When Al2PAs (R-3m) (on the lattice of Ga2PAs) is calculated with HSE, the calculated smallest direct gap is 1.234 eV. We ran MN15 on HgCd2Te3 (Cm) (on the lattice of HgZn2Te3) and found that its calculated smallest direct gap is 2.176 eV. When SrCa2WN4 (Pmn21) is calculated with r²SCAN, the calculated smallest direct gap is 3.088 eV. When Cs2CaMn2Te4 (C2/m) (+0.8% biaxial strain in the (010) plane) is calculated with HSE, the calculated smallest direct gap is 2.898 eV and the largest spin moment on one atom is 4.438 μB. We ran vdW-DF on thiourea (CH4N2S) (Pnma) (at 8 GPa) and found that its calculated smallest direct gap is 2.994 eV. We ran HSE on InGa5Al2P2As6 (Fmm2) (-3% biaxial strain in the (001) plane) and found that its calculated smallest direct gap is 1.763 eV. We ran HLE16 on BeCu2HfTe4 (I-4) and found that its calculated smallest direct gap is 1.499 eV. We ran HSE on zirconium molybdate (P-3m1) (at 4.5 GPa) and found that its calculated smallest direct gap is 4.453 eV. We ran HSE06+D3(BJ) on C10H10Cl4N2Pt (C2/m) (at 3 GPa) and found that its calculated smallest direct gap is 2.170 eV. When nickel dioxide (P63mc) is calculated with mTASK, the calculated smallest direct gap is 1.865 eV. We ran MGGAC on C14H16N2S6 (P-1) (at 4 GPa) and found that its calculated smallest direct gap is 1.397 eV. We ran HSEsol on tungsten diselenide (P-6m2) (at 1.5 GPa) and found that its calculated smallest direct gap is 1.974 eV. As measured, WSe2 (P63/mmc) at ambient pressure has a smallest direct gap of 1.62 eV (300 K, piezoreflectance). When Ca3GeO5 (P-43m) (-0.5% biaxial strain in the (001) plane) is calculated with rSCAN, the calculated smallest direct gap is 3.226 eV. When C28H16N2 (C2/c) is calculated with DD-RSH-CAM, the calculated smallest direct gap is 3.314 eV. We ran WC on lithium orthoniobate (I-43m) and found that its calculated smallest direct gap is 4.124 eV. We ran DFT-LDA on Sr3Ti2O7 (Imm2) (on the lattice of Ca3Ti2O7) and found that its calculated smallest direct gap is 2.028 eV.